Computed values

formula & space group & system & functional & remark & result & measured \\
\hline
hexagonal MoTaS₂Te₂ & #187 & +0.8% strain applied along the [0001] axis & rev-vdW-DF2 & - & a-axis lattice constant 3.316 Å; unit cell dimension c 13.66 Å; crystallographic density D_x 7.609 g/cm³; mean nearest-neighbour distance 2.629 Å; minimum first-shell distance around Te 2.812 Å; maximum distance from Te to its first-shell neighbors 2.812 Å & - \\
tetragonal Cu₂CaO₂ & #141 & (001) in-plane biaxial strain of +1% & PET-OMat-S+D3(BJ) (machine-learned potential) & - & ΔE vs. the undeformed cell 0.808 meV/atom; mean in-plane stress σ_∥ (positive = tensile) 0.986 GPa & - \\
WReSe4 & P-6m2 & at 0.5 GPa & PBE+D3(BJ) & - & a-axis lattice constant 3.267 Å; crystallographic density D_x 9.772 g/cm³; mean nearest-neighbour distance 2.529 Å; minimum first-shell distance around Re 2.523 Å; maximum distance from Re to its first-shell neighbors 2.523 Å; relative volume change -1.020 % & - \\
triclinic Li₂H₆SeSO₁₀ & #1 & (010) in-plane biaxial strain of +0.8% & HSEsol & - & computed bandgap energy 6.1 eV & - \\
monoclinic ordered Hf₀.₅Zr₀.₂₅Ti₀.₂₅Si & #6 & - & GGA-PBEsol & - & a-axis lattice constant 5.175 Å; unit cell dimension b 3.728 Å; unit cell dimension c 6.775 Å; crystallographic density D_x 7.729 g/cm³; mean nearest-neighbour distance 2.548 Å; conventional unit cell angle β 90.61 ° & - \\
2H-gallium antimonide & - & (0001) in-plane biaxial strain of +1.2% & GGA-PBEsol & - & a-axis lattice constant 4.359 Å; unit cell dimension c 7.060 Å; crystallographic density D_x 5.473 g/cm³; mean nearest-neighbour distance 2.658 Å; minimum first-shell distance around Sb 2.658 Å; maximum distance from Sb to its first-shell neighbors 2.664 Å & unstrained GaSb (zincblende, F-43m): density 5.62 g/cm³ \\
wurtzite CdS & P63mc & - & SevenNet-0+D3(BJ) (machine-learned potential) & - & elastic stiffness c44 11.50 GPa; Hill-averaged Poisson ratio 0.396; aggregate compressional wave velocity V_P 4.021 km s⁻¹; polycrystalline shear wave velocity 1.669 km s⁻¹; Debye temperature from elastic constants 191.4 K & C44 15 GPa, Poisson's ratio 0.38 (hexagonal, 293 K, polycrystal average from single-crystal data), longitudinal speed of sound 4.24 km/s (wurtzite), transverse speed of sound 1.84 km/s (wurtzite), Debye temperature 219 K \\
orthorhombic ordered Ga₀.₁₂₅Al₀.₈₇₅N & #25 & +1% strain applied along the [001] axis & GGA-PBEsol & - & a-axis lattice constant 3.096 Å; unit cell dimension b 6.191 Å; unit cell dimension c 8.867 Å; crystallographic density D_x 3.621 g/cm³; mean nearest-neighbour distance 1.898 Å; minimum first-shell distance around Ga 1.939 Å & - \\
Ta2Mo2O11 & R-3m & at 4 GPa & PBE+D3(BJ) & - & computed E_g^dir 2.787 eV & - \\
rhombohedral Li₂GeTeO₆ & #146 & - & LAK & - & computed E_g^dir 2.869 eV & band gap 4.65 eV (powder, diffuse reflectance) \\
Si2GeSn & Cm & -2.4% uniaxial strain along [100] & LDA & - & volume 23 Å³/atom & - \\
PdCu5Sn2 & Pm & -1% uniaxial strain along [100] & LAK & - & mean density of states in a window of roughly ±0.2 eV centred on E_F 0.292 states/eV per atom & - \\
orthorhombic Ni₅Pt₃CoFe₃ & #25 & (001) in-plane biaxial strain of -0.75% & GGA-PBE & - & mean density of states in a window of roughly ±0.4 eV centred on E_F 0.877 states/eV per atom; spin polarisation of the electronic states near the Fermi level -52.80 %; max. atomic spin moment m_s 2.993 μ_B; ΔE vs. the undeformed cell 1.273 meV/atom; mean in-plane stress σ_∥ (positive = tensile) -2.068 GPa & - \\
tetragonal WZrK₂O₆ & #123 & +4.5% shear, axes [110] and [001] & PET-OMat-S (machine-learned potential) & - & ΔE vs. the undeformed cell 6.452 meV/atom; tangential stress 3.343 GPa & - \\
trigonal LaScO₃ (lanthanum scandate) & #156 & constrained to the LaYO₃ lattice & RPBE & - & computed E_g^dir 3.435 eV & unstrained LaScO3 (Pnma): band gap 6.0 eV (onset of optical conductivity) \\
BiSbTe3 & - & sheet, +1.5% biaxial strain in its plane & r2SCAN+D4 & doubtful & electron affinity (EA) 4.5 eV & - \\